Hf2WRu in P4/mmm | hybrid DFT (HSE06) | electronic density of states near the Fermi level (within about 0.2 eV) 0.631 states/eV per atom | average electron speed at the Fermi level 6.212 10⁵ m/s
LiBaSH in P4/nmm | HSE06+BSE | n(589 nm) with excitonic effects 2.423
Sc3NbN4 in Cmmm | vdW-DF3-opt1 | computed energy gap 0.00 eV
AgNCO in Cmcm, -1% (100) biaxial strain | r2SCAN+D3(BJ) | lattice parameter a 3.810 Å | cell length b 10.81 Å | c-axis lattice parameter 5.764 Å | crystallographic density D_x 4.193 g/cm3 | nearest-neighbor distance averaged over all atoms 1.433 Å | minimum first-shell distance around O 1.230 Å [experiment: AgNCO (Cmcm): a = 3.88, b = 10.752, c = 5.804 Å (crystal structure redetermination, on the paper's own axes); unstrained AgNCO (orthorhombic, Cmcm): density 4.107 g/cm³ (single crystal, X-ray density, X-ray diffraction)]
GaSb | PBE0 | volume 28.8 A^3/atom
Ti2TaCd in Fm-3m | DFT (PBEsol) | intrinsic resistivity at 300 K 43.9 μΩ·cm
SeO2 in Ama2 | DFT (PBEsol) | computed energy gap 3.43 eV
TiPtGe in P-62m | DFT (PBEsol) | compression modulus 189 GPa
BaTeI in Immm | GW (G0W0 from HSE06) | computed energy gap 2.78 eV
Hf2N2S in I4/mmm | SevenNet-l3i5 (machine-learned potential) | volume 20.1 A^3/atom
Ga4BAs5 in I-4 | DFT (PBEsol) | elastic stiffness coefficient c13 54.51 GPa | elastic stiffness coefficient c33 131.0 GPa | elastic stiffness coefficient c44 65.61 GPa | Voigt-Reuss-Hill Poisson ratio ν_VRH 0.230 | Vickers hardness (empirical model) 7.894 GPa | polycrystalline P-wave velocity 5.257 km s⁻¹
Ti2Zn2Sn in Cmmm | vdW-DF3-opt1 | volume 16.1 A^3/atom
La2YNi2 in Cmmm | MACE-MPA-0 (machine-learned potential) | Hill shear modulus 18.30 GPa | VRH Young's modulus 48.95 GPa | Voigt-Reuss-Hill Poisson ratio ν_VRH 0.337 | polycrystalline P-wave velocity 3.411 km s⁻¹ | transverse sound velocity v_t of the polycrystalline aggregate 1.690 km s⁻¹ | Debye temperature Θ_D from the average sound velocity 192.9 K
MgCa4O5 in I4/m | DFT (PBEsol) | Debye temperature Θ_D from the average sound velocity 691.2 K
GeO2 in I41/amd | DFT (PBEsol) (remark: without LO-TO splitting) | maximum zone-center phonon frequency (no LO-TO splitting) 797 1/cm [experiment: GeO2 (rutile-type, P42/mnm): highest zone-centre phonon 873 cm⁻¹ (300 K, micro-Raman spectroscopy)]
SrLiSb in P-6m2 | HISS+SOC (remark: without LO-TO splitting) | maximum zone-center phonon frequency (no LO-TO splitting) 386 1/cm
LiAuSn in P63/mmc | DFT (PBEsol) | ρλ along the c-axis 9.810 10⁻¹⁶ Ω m²
PtAlSi in P4/nmm | MS2 | electronic density of states near the Fermi level (within about 0.2 eV) 0.349 states/eV per atom
A15 Cr3Si, -3.6% (110) biaxial strain | PET-OMat-S (machine-learned potential) | min. optical phonon freq. at Γ (imag. as negative) 214.7 1/cm
SrMgCd5 in I-4m2 | hybrid DFT (HSE06) | electronic density of states near the Fermi level (within about 0.2 eV) 0.249 states/eV per atom
Li2HfCl6 in R-3, -2% uniaxial deformation along [11-20] | DD-r2SCANH | computed energy gap 7.31 eV
Cr2InGaO6 in Pm | DFT (r2SCAN) | Hill shear modulus 63.35 GPa | VRH Young's modulus 170.0 GPa | maximum local spin moment 2.599 μ_B | Voigt-Reuss-Hill Poisson ratio ν_VRH 0.342 | polycrystalline P-wave velocity 6.690 km s⁻¹ | transverse sound velocity v_t of the polycrystalline aggregate 3.278 km s⁻¹
Ba-I, +1.5% (001) biaxial strain | hybrid DFT (HSE06) | electronic density of states near the Fermi level (within about 0.2 eV) 1.114 states/eV per atom | average electron speed at the Fermi level 4.055 10⁵ m/s | energy relative to the unstrained structure 1.010 meV/atom | mean in-plane stress σ_∥ (positive = tensile) 0.153 GPa
Ba2ZnIn in Fm-3m | DFT (r2SCAN) | heat of formation -0.34 eV/atom
TaPt3 in Pm-3m | DFT (r2SCAN) (remark: without LO-TO splitting) | maximum zone-center phonon frequency (no LO-TO splitting) 159 1/cm
Ag2BiGaSe4 in I-4 | DFT (r2SCAN) | volume 28.3 A^3/atom
LaPt2Sn in R-3m | hybrid DFT (HSE06) | electronic density of states near the Fermi level (within about 0.2 eV) 0.441 states/eV per atom
Zr2VSi2Ge in Cmmm | r2SCAN+rVV10 | electronic density of states near the Fermi level (within about 0.2 eV) 0.631 states/eV per atom | spin polarisation in the vicinity of the Fermi level 23.88 % | maximum local spin moment 0.876 μ_B
CaBePH in P3m1 | DFT (r2SCAN) (remark: without LO-TO splitting) | maximum zone-center phonon frequency (no LO-TO splitting) 1454 1/cm
NaCdIrH6 in F-43m | DFT (PBEsol) (remark: without LO-TO splitting) | maximum zone-center phonon frequency (no LO-TO splitting) 2083 1/cm
KPS2 in P-3m1 | RPA@r2SCAN | heat of formation -0.47 eV/atom
Zn2Ga2S5 in P-3m1 | HSE06+D3 | crystallographic density D_x 4.096 g/cm3 | nearest-neighbor distance averaged over all atoms 2.320 Å | lattice parameter a 3.650 Å | c-axis lattice parameter 15.13 Å | mean bond length between the Zn site and its 6 nearest neighbours 2.512 Å